formula, symmetry, case, measured, method, volume [Å³/atom]
NiAs-type molybdenum mononitride, "P63/mmc, hexagonal", at p = 2.5 GPa, MoN (P63mc) at ambient pressure: volume = 10.01 Å³/atom (diffraction), DFT (PBE), 10.0
SnSiGe2, Cm, Cm order with 44% unlike pairs, -, DFT (PBE), 25.8
Ga3AlO6, "R3, rhombohedral", biaxially strained by +3% in the (0001) plane, -, DFT (PBE), 10.2
PbAl2TiO6, P4/mmm, -, -, DFT (PBEsol), 10.0
Zr2LaNaO6, "I-42m, tetragonal", -, -, DFT (PBEsol), 13.3
NbRuSr2O6, "I4/m, tetragonal", biaxially strained by -1% in the (001) plane, -, DFT (PBE), 12.7
PdIrGe2, "P21, monoclinic", -, -, DFT (PBE), 15.6
W2Re2S4TeSe3, Pm, at 0.5 GPa, -, PBE+D3(BJ), 18.8
RbCu2FeO3, Pnma, -, -, PBE+U, 17.3
VTiC, "P3m1, trigonal", -, -, DFT (PBEsol), 11.6
Ga4Te2SeS, "P3m1, trigonal", -, -, PBE+D3, 27.2
Sn2GeSeTe2, P3m1, -, -, r2SCAN meta-GGA, 29.6